Computed values

* orthorhombic Ni₉La₂Si (#65): r²SCAN length of lattice vector a 5.081 angstrom, lattice parameter b 8.369 angstrom, cell parameter along the c axis 7.895 angstrom
* rhombohedral SnIn₆ (#148): GGA-PBEsol length of lattice vector a 14.10 angstrom, cell parameter along the c axis 3.173 angstrom
* tetragonal Sn₇Ir₅ (#107), antimony incorporated on the tin sublattice (SbSn) (site 2 of 3), 1 in 21: r²SCAN length of lattice vector a 8.584 angstrom, cell parameter along the c axis 6.503 angstrom, average of the 10 shortest interatomic distances from the doping site 2.996 angstrom, change in average atomic volume 0.176 %
* BaNpP2O8 (C2/c): GGA-PBEsol length of lattice vector a 12.51 angstrom, lattice parameter b 5.384 angstrom, cell parameter along the c axis 9.448 angstrom
* rhombohedral Te₃As₄ (#166), phosphorus incorporated on the arsenic sublattice (PAs) (3-fold site), 1 in 16: r²SCAN+D3(BJ) length of lattice vector a 3.964 angstrom, cell parameter along the c axis 39.36 angstrom, average of the 3 shortest interatomic distances from the doping site 2.479 angstrom, change in average atomic volume -0.456 %
* L21 AlCo₂Ta, tungsten incorporated on the tantalum sublattice (WTa), 1 in 8: r²SCAN length of lattice vector a 5.915 angstrom, average of the 8 shortest interatomic distances from the doping site 2.534 angstrom, change in average atomic volume -0.353 %
* orthorhombic beryllium silicon nitride (#33): HSE length of lattice vector a 4.961 angstrom, lattice parameter b 5.728 angstrom, cell parameter along the c axis 4.660 angstrom, calculated density 3.266 g/cc, average nearest-neighbor distance 1.739 angstrom, closest atom–atom distance 1.731 angstrom; vs expt.: a = 4.977, b = 5.747, c = 4.674 Å (diffraction, on the paper's own axes), density = 3.24 g/cm³ (298 K, X-ray)
* monoclinic ordered Mg₀.₁₂₅Zn₀.₈₇₅O (#8): r²SCAN length of lattice vector a 21.54 angstrom, lattice parameter b 3.243 angstrom, cell parameter along the c axis 5.605 angstrom
* LaTi2Zn9 (R-3m), Zr substituting for Ti, 12.5% Zr: r²SCAN length of lattice vector a 5.211 angstrom, cell parameter along the c axis 25.00 angstrom, average of the 15 shortest interatomic distances from the doping site 3.038 angstrom, change in average atomic volume 0.713 %
* R-phase bismuth ferrite, rhodium incorporated on the bismuth sublattice (RhBi), 1 in 8: HSE length of lattice vector a 5.517 angstrom, cell parameter along the c axis 13.92 angstrom, average of the 6 shortest interatomic distances from the doping site 2.135 angstrom, change in average atomic volume -2.575 %
* KSbO3 (Fd-3m), Ti substituting for Sb, 1 in 8: r²SCAN length of lattice vector a 10.49 angstrom, average of the 6 shortest interatomic distances from the doping site 1.967 angstrom, change in average atomic volume -0.067 %
* Na4UO5 (I4/m): HSE length of lattice vector a 7.570 angstrom, cell parameter along the c axis 4.617 angstrom, calculated density 5.147 g/cc, average nearest-neighbor distance 2.168 angstrom, closest atom–atom distance 2.000 angstrom; vs expt.: a = 7.549, c = 4.637 Å (300 K, powder X-ray diffraction)
* tetragonal B₄P₂AsSb (#115): r²SCAN length of lattice vector a 3.368 angstrom, cell parameter along the c axis 9.603 angstrom
* Ag2CdSiS4 (Pmn21), Cr substituting for Cd, 1 in 4: HSE length of lattice vector a 7.740 angstrom, lattice parameter b 6.971 angstrom, cell parameter along the c axis 6.614 angstrom, average of the 4 shortest interatomic distances from the doping site 2.449 angstrom, change in average atomic volume -0.940 %
* orthorhombic Al₄Ag₃MgCa₂ (#21), zinc incorporated on the aluminum sublattice (ZnAl) (site 1 of 3), 1 in 12: GGA-PBEsol length of lattice vector a 5.833 angstrom, lattice parameter b 5.854 angstrom, cell parameter along the c axis 12.08 angstrom, average of the 8 shortest interatomic distances from the doping site 2.786 angstrom, change in average atomic volume -0.343 %
* cubic Mn₂WSi (#225), niobium incorporated on the tungsten sublattice (NbW), 1 in 8: r²SCAN length of lattice vector a 5.760 angstrom, average of the 8 shortest interatomic distances from the doping site 2.522 angstrom, change in average atomic volume 0.565 %
* monoclinic Ga₂La₅ (#15): r²SCAN length of lattice vector a 16.62 angstrom, lattice parameter b 6.006 angstrom, cell parameter along the c axis 8.789 angstrom, calculated density 6.361 g/cc, average nearest-neighbor distance 3.170 angstrom, conventional unit cell angle β 96.89 °
* cubic Ni₃CrS₄ (#215): GGA-PBEsol length of lattice vector a 5.124 angstrom
* trigonal ordered Cd₀.₁₂₅Hg₀.₂₅Zn₀.₆₂₅S (#156), antimony incorporated on the sulfur sublattice (SbS) (site 5 of 8), 1 in 24: r²SCAN length of lattice vector a 3.933 angstrom, cell parameter along the c axis 26.37 angstrom, average of the 4 shortest interatomic distances from the doping site 2.580 angstrom, change in average atomic volume 1.425 %
* double perovskite Sr2AlTaO6 (Fm-3m), Hf substituting for Sr, 1 in 8: r²SCAN length of lattice vector a 7.789 angstrom, average of the 12 shortest interatomic distances from the doping site 2.675 angstrom, change in average atomic volume 0.061 %
* cubic Fe₄NdP₁₂ (#204): GGA-PBEsol length of lattice vector a 7.701 angstrom; vs expt.: a = 7.809 Å (diffraction)
* L12 AuCu3 (Pm-3m), Sb substituting for Cu, 1 in 24: r²SCAN length of lattice vector a 3.771 angstrom, average of the 12 shortest interatomic distances from the doping site 2.758 angstrom, change in average atomic volume 3.082 %
* tetragonal SnGe₁₁ (#115), aluminum incorporated on the germanium sublattice (AlGe) (site 1 of 6), 1 in 44: r²SCAN length of lattice vector a 4.064 angstrom, cell parameter along the c axis 17.31 angstrom, average of the 4 shortest interatomic distances from the doping site 2.464 angstrom, change in average atomic volume 0.159 %
* triclinic In₇P₂Sb₅ (#1), tellurium incorporated on the antimony sublattice (TeSb) (site 5 of 5), 1 in 10: r²SCAN length of lattice vector a 4.540 angstrom, lattice parameter b 7.832 angstrom, cell parameter along the c axis 13.50 angstrom, average of the 4 shortest interatomic distances from the doping site 2.940 angstrom, change in average atomic volume 1.292 %